Calculated properties

With SevenNet-0 (machine-learned potential), we obtain for Au5Sn [#155] (remark: doubtful: it relaxed to a cell whose proportions differ from the given one's by over 8%) a cell volume per atom of 19.2 Å³/atom. In experiments on it, the volume is 17.88 Å³/atom (diffraction).

With PBEsol+DMFT, we obtain for Mn2CoAl [#216] a largest long-lived d-shell local moment in the paramagnetic state of 3.161 Bohr magnetons and a largest unscreened (instantaneous) d-shell local moment of 3.417 Bohr magnetons.

Calculations on CsRbC2N2 [#7] ((2+2) SL) with PBEsol yield an isotropic aggregate VS of 1.313 km/s and a θD^el of 154.9 K.

Calculations on Ti4MnCr [#67] ((2+2) SL) with WC yield a magnetic moment of 0.23 Bohr magnetons per atom.

Calculations on PdAu [#164] ((3+3) SL) with r²SCAN-L yield a cell volume per atom of 16.8 Å³/atom.

Calculations on LiNaTa2Se6 [Amm2] with AM05 yield an average electron effective mass of 0.78 m0.

Calculations on CoNiCuSn [Amm2] (1 + 1 superlattice) with PBEsol+DMFT yield a computed electronic band gap of 0.00 eV.

With HSE06, we obtain for MgHgCd2Se4 [#17] ((2+2) SL) a hole conductivity effective mass (directional harmonic mean) of 0.328 m0.

With r²SCAN, we obtain for La2AlFeO6 [#225] ((1+1) SL) (remark: doubtful: the result may owe much to the strain of another method's geometry) a magnetic moment of 0.50 Bohr magnetons per atom.

With SG4, we obtain for tiemannite (HgSe) a bulk elastic modulus of 51 GPa. In the lab, it shows a bulk modulus of 51.7 GPa (zincblende).

Calculations on KNaNb2O6 [P4/mmm] (1 + 1 superlattice) with HSE06 yield a crystal density of 4.615 g cm⁻³, a mean nearest-neighbor separation of 2.140 angstrom, a cell length a of 5.594 angstrom, a c-axis length of 3.954 angstrom, an average distance between K and its 12 nearest neighbours of 2.805 angstrom and an average distance between Na and its 12 nearest neighbours of 2.788 angstrom. In experiments on K0.5Na0.5NbO3 (alloy, monoclinic perovskite), the density is 4.54 g/cm³ (ceramic, X-ray density, X-ray diffraction).

With B3PW91, we obtain for SnGeO4 [P-421m] (2 + 2 superlattice) a computed electronic band gap of 3.27 eV.